Calculated properties

| Compound | Space group | Case | Functional | Remark | Result | experimental value |
|---|---|---|---|---|---|---|
| GeSiW | - | (010)-oriented slab, thickness ≈ 8 Å, indexed as {001} in the underlying tetragonal cell, Pt substituted for the outermost Ge | r2SCAN+rVV10 | - | mean density of states in a window of roughly ±0.2 eV centred on EF 0.663 states/eV per atom | - |
| Mo₂W(001) slab | I4/mmm | film 14.1 angstroms in thickness | GGA-PBE | - | mean density of states in a window of roughly ±0.2 eV centred on EF 0.765 states/eV per atom | - |
| LaSbTe | - | (100) film, about 9 Å thick (on the ordered crystal's own axes), with P for the outermost Te | r²SCAN | - | mean density of states in a window of roughly ±0.2 eV centred on EF 0.591 states/eV per atom | - |
| W2Ga5 | - | (100) film, about 14 Å thick, with Si for the outermost Ga | GGA-PBEsol | - | mean density of states in a window of roughly ±0.2 eV centred on EF 0.494 states/eV per atom | - |
| GeIrPtSi(010) slab | Pmc2₁ | film 6.1 angstroms in thickness | r2SCAN+SOC | - | mean density of states in a window of roughly ±0.2 eV centred on EF 0.281 states/eV per atom | - |
| PtCuO2 | Pmna | (110) surface, 4.9 Å film | GGA-PBEsol | - | mean density of states in a window of roughly ±0.2 eV centred on EF 0.664 states/eV per atom | - |
| Zr2CN | R-3m | (11-20) surface, 6.5 Å film | r²SCAN | doubtful | mean density of states in a window of roughly ±0.2 eV centred on EF 0.467 states/eV per atom | - |
| Cr | Im3̄m | - | RPBE | doubtful | mean density of states in a window of roughly ±0.2 eV centred on EF 0.696 states/eV per atom; mean magnitude of the group velocity on the Fermi surface 5.164 10⁵ m/s | - |
| ZrGa3 | - | (100) film, about 10 Å thick, with Cd for the outermost Ga | DFT-LDA | - | mean density of states in a window of roughly ±0.2 eV centred on EF 0.640 states/eV per atom | - |
| Au | - | (311)-oriented slab, thickness ~9 Å, Ag replacing the outermost Au atoms | DFT-LDA | - | mean density of states in a window of roughly ±0.2 eV centred on EF 0.320 states/eV per atom | - |
| Ta2Si | I4/mcm | - | DFT-LDA | - | mean density of states in a window of roughly ±0.2 eV centred on EF 0.576 states/eV per atom | - |
| NbSi₆Ta₂(001) slab | C222 | film 13.1 angstroms in thickness | GGA-PBEsol | - | mean density of states in a window of roughly ±0.2 eV centred on EF 0.655 states/eV per atom | - |
| InGaNAs | R3m | - | r²SCAN | - | mean density of states in a window of roughly ±0.2 eV centred on EF 0.223 states/eV per atom | - |
| Ag₃Sb(100) slab | Pmmn | film 12.0 angstroms in thickness | GGA-PBEsol | - | mean density of states in a window of roughly ±0.2 eV centred on EF 0.277 states/eV per atom | - |
| Co2B | I4/mcm | - | GGA-PBE | - | mean density of states in a window of roughly ±0.2 eV centred on EF 0.964 states/eV per atom; spin polarization near EF -48.68 %; highest spin magnetic moment among all atomic sites 1.096 μ_B | ordered moment = 0.764 μB (for Co, saturation magnetization) |
| LiO₃Os(112̄0) slab | R3̄c | film 5.1 angstroms in thickness | r2SCAN+rVV10 | - | mean density of states in a window of roughly ±0.2 eV centred on EF 0.586 states/eV per atom | - |
| CHfNZr | P4/mmm | - | RPBE | - | mean density of states in a window of roughly ±0.2 eV centred on EF 0.237 states/eV per atom; mean magnitude of the group velocity on the Fermi surface 8.490 10⁵ m/s | - |
| RhCo | P63/mmc | (10-10) surface, 4.5 Å film | GGA-PBEsol | - | mean density of states in a window of roughly ±0.2 eV centred on EF 1.405 states/eV per atom; spin polarization near EF -33.47 %; highest spin magnetic moment among all atomic sites 1.911 μ_B | - |
| HfSiTe(100) slab | P4/nmm | film 9.1 angstroms in thickness | WC | - | mean density of states in a window of roughly ±0.2 eV centred on EF 0.558 states/eV per atom | - |
| Ge₃Sn(001) slab | C2/m | H-capped slab of thickness 21.5 Å | GGA-PBEsol | doubtful | mean density of states in a window of roughly ±0.2 eV centred on EF 0.041 states/eV per atom | - |
| DyMn₂Si₂(100) slab | I4/mmm | film 3.9 angstroms in thickness | GGA-PBEsol | doubtful | mean density of states in a window of roughly ±0.2 eV centred on EF 1.746 states/eV per atom | - |
| Zr5CN4 | I4/mmm | - | GGA-PBE | - | mean density of states in a window of roughly ±0.2 eV centred on EF 0.307 states/eV per atom; G_VRH 156.3 GPa; isotropic Young's modulus in the Voigt–Reuss–Hill (VRH) scheme 386.4 GPa; C11 444.5 GPa; C12 178.7 GPa; C13 111.0 GPa | - |
| Cu₂Ge₂La(100) slab | I4/mmm | film 6.3 angstroms in thickness | GGA-PBEsol | - | mean density of states in a window of roughly ±0.2 eV centred on EF 0.556 states/eV per atom | - |
| TiSi | Cmmm | - | AM05 | - | mean density of states in a window of roughly ±0.2 eV centred on EF 0.564 states/eV per atom | - |
| C₄CoSc₃(100) slab | Immm | film 3.4 angstroms in thickness | GGA-PBEsol | - | mean density of states in a window of roughly ±0.2 eV centred on EF 0.894 states/eV per atom | - |
| NbV | - | (100) film, about 8 Å thick | GGA-PBE | doubtful | mean density of states in a window of roughly ±0.2 eV centred on EF 1.278 states/eV per atom | - |
| CaN₂ | I4/mmm | - | PBE+D3 | - | mean density of states in a window of roughly ±0.2 eV centred on EF 0.456 states/eV per atom; mean magnitude of the group velocity on the Fermi surface 5.355 10⁵ m/s | - |
| Mn₃Sn(0001) slab | P6₃/mmc | film 6.4 angstroms in thickness | GGA-PBEsol | - | mean density of states in a window of roughly ±0.2 eV centred on EF 1.312 states/eV per atom; spin polarization near EF -4.46 %; highest spin magnetic moment among all atomic sites 2.354 μ_B | - |
| Au₂IrPt(112̄0) slab | P6̄m2 | film 4.1 angstroms in thickness | DFT-LDA | doubtful | mean density of states in a window of roughly ±0.2 eV centred on EF 1.312 states/eV per atom | - |
| Pd2Au3Ag | C2/m | (100) surface, 4.6 Å film | DFT-LDA | - | mean density of states in a window of roughly ±0.2 eV centred on EF 0.589 states/eV per atom | - |
| TiHfCN | R3m | - | GGA-PBEsol | - | mean density of states in a window of roughly ±0.2 eV centred on EF 0.306 states/eV per atom; mean magnitude of the group velocity on the Fermi surface 6.546 10⁵ m/s | - |
| TiGeSi | - | (001) film, about 9 Å thick (on the ordered crystal's own axes), with V for the outermost Ge | vdW-DF-cx | - | mean density of states in a window of roughly ±0.2 eV centred on EF 0.933 states/eV per atom | - |